DFT results

Calculations on chalcopyrite CdGeP₂ with r2SCAN+D3 yield an a-axis length of 5.732 Å and a cell length c of 10.769 Å. Measurements on CdGeP2 (I-42d) find a = 5.738, c = 10.765 Å (chalcopyrite, single crystal, X-ray diffraction).
Calculations on cyanospinel K₂Hg(CN)₄ with optB86b-vdW yield an a-axis length of 12.777 Å. Experiment gives it a = 12.76 Å (spinel).
Calculations on BeTe (F-43m) with LDA yield an a-axis length of 5.556 Å. When it is measured, a = 5.622 Å (zinc blende, 298 K).
Calculations on alpha-BeH₂ (Ibam) with optB88-vdW yield an a-axis length of 4.115 Å, a lattice parameter b of 9.015 Å and a cell length c of 7.643 Å. Measurements on it find a = 4.16, b = 9.082, c = 7.707 Å (diffraction, on the paper's own axes).
Calculations on α-Fe₂SiO₄ with r2SCAN0 yield an a-axis length of 10.411 Å, a lattice parameter b of 6.057 Å and a cell length c of 4.801 Å. In experiments on it, a = 10.47, b = 6.086, c = 4.818 Å (296 K, diffraction, on the paper's own axes).
Calculations on Pd3P2S8 (P-3m1) with revTPSS yield an a-axis length of 6.958 Å and a cell length c of 7.391 Å. As measured, it has a = 6.836, c = 7.239 Å (diffraction).
Calculations on antifluorite Li₂Se with BLYP yield an a-axis length of 6.074 Å. Measurements on it find a = 6.005 Å (antifluorite).
With BLYP, we obtain for TiOCl (Pmmn) (remark: it relaxed far from the starting structure) an a-axis length of 3.420 Å, a lattice parameter b of 3.857 Å and a cell length c of 13.795 Å. Experiment gives it a = 3.786, c = 8.045 Å (orthorhombic undistorted, diffraction, on the paper's own axes).
Calculations on Cs2KMnF6 (Fm-3m) with GGA-PBE yield an a-axis length of 9.202 Å. Experimentally, it has a = 9.067 Å (single crystal, single-crystal X-ray diffraction).
Calculations on tetragonal TlS (I4/mcm) with r2SCAN0 yield an a-axis length of 7.874 Å and a cell length c of 6.858 Å. As measured, it has a = 7.77, c = 6.79 Å.
With r²SCAN, we obtain for BaFeF4 (Cmc21) an a-axis length of 4.303 Å, a lattice parameter b of 14.834 Å and a cell length c of 5.686 Å. Experiment gives BaFeF4 (Cmc21) a = 4.24, b = 14.873, c = 5.834 Å (diffraction, on the paper's own axes).
Calculations on brunogeierite (Fe₂GeO₄) with BLYP yield an a-axis length of 8.543 Å. Measurements on it find a = 8.414 Å (295 K, synchrotron X-ray powder diffraction).